Benchmark for ZnSeO3 (Pbca)

Volume. Calculations give 13.53 Å³/atom with MS2, 13.8 Å³/atom with revTPSS, 13.89 Å³/atom with PBE0, 13.47 Å³/atom with revPBE+D3, 13.84 Å³/atom with LAK, 14.66 Å³/atom with BEEF-vdW, 14.33 Å³/atom with MACE-MPA-0 (a learned potential that was trained on PBE), at its own relaxed structure and not DFT's, 13.81 Å³/atom with HSE06 hybrid DFT, 13.51 Å³/atom with r2SCAN meta-GGA, 13.44 Å³/atom with DFT (PBEsol), 13.39 Å³/atom with vdW-DF3-opt2, 14.46 Å³/atom with DFT (PBE), 12.65 Å³/atom with DFT-LDA and 13.21 Å³/atom with r2SCAN+D3. Experiment gives 13.40 Å³/atom (diffraction).